First-principles data

Within r2SCAN+rVV10, O8UV2 (C2/m, No. 12) (remark: without LO-TO splitting) is found to have a highest phonon wavenumber at q = 0 (without LO–TO splitting) of 981 1/cm.
Cs2NaS4Sb (I-42m, No. 121) was studied in r2SCAN+rVV10 (remark: without LO-TO splitting), where its highest phonon wavenumber at q = 0 (without LO–TO splitting) equals 367 1/cm.
Within r2SCAN meta-GGA, KNi2S3 (R-3m) (remark: without LO-TO splitting) is found to have a highest phonon wavenumber at q = 0 (without LO–TO splitting) of 377 1/cm.
fergusonite YNbO4 (C2/c) was studied in HSE06 hybrid DFT (remark: without LO-TO splitting), where its highest phonon wavenumber at q = 0 (without LO–TO splitting) equals 830 1/cm. Experiment gives YNbO4 (C2/c) a highest zone-centre phonon of 815 cm⁻¹ (M fergusonite (monoclinic), powder, Raman-active modes only, Raman spectroscopy).
Re3SnAs6 (R-3m) was studied in r2SCAN+rVV10 (remark: without LO-TO splitting), where its highest phonon wavenumber at q = 0 (without LO–TO splitting) equals 273 1/cm.
Within r2SCAN+rVV10, GeSe (Cmcm) (remark: without LO-TO splitting) is found to have a highest phonon wavenumber at q = 0 (without LO–TO splitting) of 216 1/cm. In experiments on GeSe (gamma, hexagonal layered, P63mc), the highest zone-centre phonon is 269 cm⁻¹ (Raman spectroscopy).
Within r2SCAN meta-GGA, CsMgO4Ta (Pna2_1, No. 33) (remark: without LO-TO splitting) is found to have a highest phonon wavenumber at q = 0 (without LO–TO splitting) of 938 1/cm.
Within r2SCAN meta-GGA, FO2V (Cc, No. 9) (remark: without LO-TO splitting) is found to have a highest phonon wavenumber at q = 0 (without LO–TO splitting) of 1048 1/cm.
BeO6P2 (I-42m, No. 121) was studied in r2SCAN+rVV10 (remark: without LO-TO splitting), where its highest phonon wavenumber at q = 0 (without LO–TO splitting) equals 1329 1/cm.
Within r2SCAN meta-GGA, LiO4RbW (P6_3, No. 173) (remark: without LO-TO splitting) is found to have a highest phonon wavenumber at q = 0 (without LO–TO splitting) of 963 1/cm.
AgI (F-43m) was studied in r2SCAN meta-GGA (remark: without LO-TO splitting), where its highest phonon wavenumber at q = 0 (without LO–TO splitting) equals 96 1/cm. Experiment gives AgI (P63mc) a highest zone-centre phonon of 112 cm⁻¹ (nanostructure, Raman scattering).
Within r2SCAN+rVV10, AuKO2 (Pmmm, No. 47) (remark: without LO-TO splitting) is found to have a highest phonon wavenumber at q = 0 (without LO–TO splitting) of 587 1/cm.
BrClIRb (Pnma, No. 62) was studied in r2SCAN+rVV10 (remark: without LO-TO splitting), where its highest phonon wavenumber at q = 0 (without LO–TO splitting) equals 211 1/cm.
rutile GeO2 (P42/mnm) was studied in r2SCAN meta-GGA (remark: without LO-TO splitting), where its highest phonon wavenumber at q = 0 (without LO–TO splitting) equals 843 1/cm. In experiments on GeO2 (P42/mnm), the highest zone-centre phonon is 873 cm⁻¹ (rutile-type, 300 K, micro-Raman spectroscopy).
Within r2SCAN meta-GGA, AlF4Na (Cmcm, No. 63) (remark: without LO-TO splitting) is found to have a highest phonon wavenumber at q = 0 (without LO–TO splitting) of 689 1/cm.
Nb2O4(TeO3) (C2) was studied in r2SCAN+D4 (remark: without LO-TO splitting), where its highest phonon wavenumber at q = 0 (without LO–TO splitting) equals 930 1/cm.
Within r2SCAN+D4, Hf(CN2)2 (C2/m) (remark: without LO-TO splitting) is found to have a highest phonon wavenumber at q = 0 (without LO–TO splitting) of 2121 1/cm.
Within r2SCAN meta-GGA, RhPS (P213) (remark: without LO-TO splitting) is found to have a highest phonon wavenumber at q = 0 (without LO–TO splitting) of 469 1/cm.
cubic F6K2Si (Fm-3m, No. 225) was studied in r2SCAN meta-GGA (remark: without LO-TO splitting), where its highest phonon wavenumber at q = 0 (without LO–TO splitting) equals 733 1/cm. In experiments on it, the highest zone-centre phonon is 722 cm⁻¹ (cubic, powder, infrared and INS).
BiLiS2 (R-3m, No. 166) was studied in r2SCAN meta-GGA (remark: without LO-TO splitting), where its highest phonon wavenumber at q = 0 (without LO–TO splitting) equals 268 1/cm.
RbBeBr3 (Immm) was studied in r2SCAN+rVV10 (remark: without LO-TO splitting), where its highest phonon wavenumber at q = 0 (without LO–TO splitting) equals 570 1/cm.
O9P3Sc (R3, No. 146) was studied in r2SCAN meta-GGA (remark: without LO-TO splitting), where its highest phonon wavenumber at q = 0 (without LO–TO splitting) equals 1235 1/cm.
Sr3Cd3Sb4 (I-43d) was studied in r2SCAN+rVV10 (remark: without LO-TO splitting), where its highest phonon wavenumber at q = 0 (without LO–TO splitting) equals 157 1/cm.
trigonal F6GeK2 was studied in r2SCAN meta-GGA (remark: without LO-TO splitting), where its highest phonon wavenumber at q = 0 (without LO–TO splitting) equals 611 1/cm. As measured, it has a highest zone-centre phonon of 630 cm⁻¹ (powder, Raman).
Within r2SCAN meta-GGA, AsCaHO4 (P1, No. 1) (remark: without LO-TO splitting) is found to have a highest phonon wavenumber at q = 0 (without LO–TO splitting) of 2822 1/cm.
Within r2SCAN+rVV10, ClHg2P3 (C2/c, No. 15) (remark: without LO-TO splitting) is found to have a highest phonon wavenumber at q = 0 (without LO–TO splitting) of 464 1/cm.
NOP (Ima2, No. 46) was studied in HSE06 hybrid DFT (remark: without LO-TO splitting), where its highest phonon wavenumber at q = 0 (without LO–TO splitting) equals 1448 1/cm.
Within r2SCAN+D4, GaS (C2/m, No. 12) (remark: without LO-TO splitting) is found to have a highest phonon wavenumber at q = 0 (without LO–TO splitting) of 366 1/cm. Measurements on GaS (β, P63/mmc) find a highest zone-centre phonon of 357.6 cm⁻¹ (298 K, A1g mode, Raman).
Within r2SCAN+rVV10, CdGe4Rb2 (Imm2, No. 44) (remark: without LO-TO splitting) is found to have a highest phonon wavenumber at q = 0 (without LO–TO splitting) of 270 1/cm.
Na2AlBS4 (I-4) was studied in r2SCAN+rVV10 (remark: without LO-TO splitting), where its highest phonon wavenumber at q = 0 (without LO–TO splitting) equals 622 1/cm.
Within r2SCAN meta-GGA, AlBi2O8Re (Pm, No. 6) (remark: without LO-TO splitting) is found to have a highest phonon wavenumber at q = 0 (without LO–TO splitting) of 994 1/cm.
Within r2SCAN+rVV10, NaBaOI (P4/nmm) (remark: without LO-TO splitting) is found to have a highest phonon wavenumber at q = 0 (without LO–TO splitting) of 327 1/cm.